* SrGa₂ZrO₆ (#155): r2SCAN computed direct gap Eg,dir 3.847 eV
* Cd₈S₅Se₃ (#6), uniaxial [001] strain of +1%: LDA computed direct gap Eg,dir 0.655 eV
* NbOBr₃ (niobium(V) oxybromide) (#12): r2SCAN+D3(BJ) computed direct gap Eg,dir 1.798 eV
* ScGaAl₂N₄ (#111), under +1.5% shear between [001] and [100]: PBE0 computed direct gap Eg,dir 5.424 eV
* antifluorite lithium telluride (#225), uniaxial [001] strain of -1.5%: GLLB-SC computed direct gap Eg,dir 5.157 eV
* wurtzite GaN (P63mc), +4.5% biaxial strain in the (0001) plane: HSE06@PBE computed direct gap Eg,dir 2.245 eV [experiment: unstrained GaN (P63mc): band gap 3.4 eV (bulk)]
* BaSrTi₂O₆ (BST50) (#38): HSE06 computed direct gap Eg,dir 3.737 eV [experiment: BaSrTi2O6 (alloy, Pm-3m): smallest direct gap 3.96 eV (film, optical transmittance)]
* CoF2 (P42/mnm): r2SCAN (remark: doubtful) computed direct gap Eg,dir 1.784 eV
* NaLiTa₂O₄ (#164), ε_biax = +0.8% in the (0001) plane: HSE06@PBE computed direct gap Eg,dir 2.252 eV
* HfZrCl₈ (#3), (001) in-plane biaxial strain of +1.5%, no out-of-plane cell relaxation: HSE06@PBE computed direct gap Eg,dir 5.276 eV
* GeSiO₄ (#4): rVV10 computed direct gap Eg,dir 3.624 eV
* wurtzite aluminum antimonide (#186): HSEsol computed direct gap Eg,dir 1.643 eV [experiment: AlSb (F-43m): smallest direct gap 2.22 eV (300 K)]
* Mo₄SSe₇ (#156), (0001) in-plane biaxial strain of +1.6%, no out-of-plane cell relaxation: PBEsol computed direct gap Eg,dir 0.843 eV
* α-gallium orthoarsenate: PBEsol+D3 computed direct gap Eg,dir 3.117 eV
* half-Heusler ScPdSb: PBEsol computed direct gap Eg,dir 1.191 eV
* WZ indium(III) phosphide, uniaxially strained by +1.6% along [11̄00], zero transverse strain: GW (G₀W₀@PBEsol) computed direct gap Eg,dir 1.079 eV [experiment: InP (P63mc): band gap 1.42 eV (nanostructure, 300 K, photoluminescence)]
* ZrTi₃O₈ (#21), under +2.4% shear between [100] and [010]: HSE06 (remark: doubtful: the cells may differ in a second way, such as a distortion that only some of them made, so their differences needn't come from the stated change) computed direct gap Eg,dir 3.782 eV
* SbSBr (antimony sulfobromide) (#62), (001) in-plane biaxial strain of +2.25%, no out-of-plane cell relaxation: HSE06@PBE computed direct gap Eg,dir 2.533 eV [experiment: unstrained SbSBr (Pnma): optical gap 2.2 eV (approximate, light absorption)]
* ScGa₂AlN₄ (#111), under an applied pressure of 4 GPa: HSE06 computed direct gap Eg,dir 4.376 eV
* GeSi₃ (#160), ε_biax = -1.5% in the (0001) plane: PBEsol computed direct gap Eg,dir 1.238 eV
* wurtzite InSb (P63mc), -1.5% biaxial strain in the (0001) plane: r2SCAN+rVV10 computed direct gap Eg,dir 0.153 eV [experiment: unstrained InSb (ZnS type, F-43m): band gap 0.17 eV (298 K)]
* SiGe (#187), under an applied pressure of 1.5 GPa: SCAN computed direct gap Eg,dir 0.558 eV
* Sn₃SiO₈ (#65): PBEsol computed direct gap Eg,dir 0.892 eV
* SnWO₅ (#6): PBE0@PBE computed direct gap Eg,dir 3.453 eV